We ran r2SCAN+rVV10 on CrIn31P32 in Cmm2 and found that its bulk elastic modulus is 71 GPa.
As measured, Al3 La1 (P63/mmc) has a formation enthalpy of -176 kJ/mol (powder, direct calorimetry). We ran r2SCAN on Al3 La1 in Pm-3m, No. 221 and found that its enthalpy of formation is -0.29 eV atom⁻¹.
When a B2 Ti3(201) slab in P4/mbm, No. 127 is calculated with PBEsol, the γ_surf is 2.64 J m⁻².
We ran HSE06 on AgHg2BS4 in Pmn21 and found that its enthalpy of formation is -0.29 eV atom⁻¹.
We ran a hydrogen-like model (on r2SCAN's band mass) on the Li_i defect in Cd1 Cu2 Ge1 S2 Te2 in C2, No. 5 (remark: a hydrogen-like estimate) and found that its donor depth below Ec is 0.01 eV and its distance of the deepest charge transition level from the closer band edge is 0.01 eV.
We ran r2SCAN on N1 Ta1 Zr1 in P4/nmm, No. 129 and found that its density is 10.96 g/cm3, its decomposition energy ΔEd (compound minus competing phases) is 34 meV per atom, its cohesion energy is 7.39 eV atom⁻¹ and its DOS(EF) is 0.44 per eV per atom.
We ran r2SCAN on Ca2 In1 in Pnma, No. 62 and found that its net magnetization is 0.00 Bohr magnetons per atom.
We ran r2SCAN+rVV10 on Mo7 Se16 W1 in Cm, No. 8 and found that its density is 7.10 g/cm3, its decomposition energy ΔEd (compound minus competing phases) is 0 meV per atom and its cohesion energy is 4.64 eV atom⁻¹.
We ran r2SCAN+rVV10 on a La16 Mo1 Pd15 Sb32(001) slab in I-42m, No. 121 and found that its γ_surf is 1.05 J m⁻².
We ran r2SCAN on Gd3 In5 O12 in Ia-3d, No. 230 and found that its density is 7.33 g/cm3, its decomposition energy ΔEd (compound minus competing phases) is 82 meV per atom and its cohesion energy is 5.38 eV atom⁻¹.
When Ag1 P2 (P21/c) is measured, the density is 5.01 g/cm³. When Ag1 P2 in P21/c, No. 14 is calculated with r2SCAN, the density is 4.97 g/cm3, the decomposition energy ΔEd (compound minus competing phases) is 1 meV per atom and the cohesion energy is 3.27 eV atom⁻¹.
We ran HSEsol on C1 Sb31 Si16 Zn16 in C2, No. 5 and found that its density is 5.25 g/cm3 and its decomposition energy ΔEd (compound minus competing phases) is 85 meV per atom.
When MgGeP2 in I-42d is calculated with derived from HSE06+D3, and from the study of doping limits (r2SCAN, against HSE06's band edges), the Fermi energy range ΔEF between the two doping limits is 1.42 eV.
We ran r2SCAN on FeCuGa in P4/nmm and found that its density is 8.43 g/cm3, its decomposition energy ΔEd (compound minus competing phases) is 50 meV per atom, its cohesion energy is 3.87 eV atom⁻¹ and its DOS(EF) is 0.35 per eV per atom.
Experimentally, Cu2 O5 Y2 (Pna21) has a formation enthalpy of -2210 kJ/mol, or -2.545 eV/atom (powder, 298.15 K). When Cu2 O5 Y2 in Pna21, No. 33 is calculated with r2SCAN+U, the enthalpy of formation is -2.54 eV atom⁻¹.
When MgGeO3 (ilmenite, R-3) is measured, the density is 4.97 g/cm³. When CaIrO3-type MgGeO3 is calculated with r2SCAN, the density is 5.29 g/cm3, the decomposition energy ΔEd (compound minus competing phases) is 135 meV per atom and the cohesion energy is 5.01 eV atom⁻¹.
When Ag2 Mg1 Sr1 in Pmma, No. 51 is calculated with r2SCAN, the enthalpy of formation is -0.15 eV atom⁻¹.
We ran the study of doping limits (r2SCAN+rVV10, against HSE06's band edges) on zinc-blende CdTe in F-43m and found that its n-type Fermi-level pinning position below the conduction band edge is -0.28 eV, its lowest Fermi level attainable by p-type doping, referenced to the VBM is -0.25 eV and its larger of the n-type and p-type doping limits is -0.25 eV.
Experiment gives Al2 Se3 (phase not stated) a cohesive energy of 3.93 eV per atom (heats of formation). Experiment gives Al2 Se3 (α) a density of 3.91 g/cm³. We ran r2SCAN+rVV10 on Al2 Se3 in P-3m1, No. 164 and found that its density is 4.43 g/cm3, its decomposition energy ΔEd (compound minus competing phases) is 83 meV per atom and its cohesion energy is 4.03 eV atom⁻¹.
We ran r2SCAN on CaB2C6 in P6/mmm and found that its density is 2.16 g/cm3, its decomposition energy ΔEd (compound minus competing phases) is 34 meV per atom, its cohesion energy is 6.89 eV atom⁻¹ and its DOS(EF) is 0.04 per eV per atom.
When Ba2 Ge1 N1 in Pnma, No. 62 is calculated with r2SCAN+rVV10 (remark: with most of the surface rearranged), the elongation of the equilibrium morphology is 1.02, the flatness of the Wulff polyhedron is 1.123, the percentage area of the main crystallographic form in the equilibrium habit is 27 %, the area-averaged γ of the equilibrium crystal shape (ECS) is 0.60 J m⁻², the E_f of a 5 nm nanoparticle is -0.606 eV atom⁻¹ and the sphericity of the Wulff shape is 0.95.
We ran r2SCAN on O9 V2 Zn4 in P21, No. 4 and found that its net magnetization is 0.00 Bohr magnetons per atom.
When Ba4 O6 Pd1 in R-3c, No. 167 is calculated with HSE06, the calculated Eg^dir is 2.90 eV and the calculated energy gap including spin-orbit interaction is 2.89 eV.
When the (130) surface of Sc4PS2 in Cmcm is calculated with r2SCAN+rVV10, the workfunction is 3.14 eV.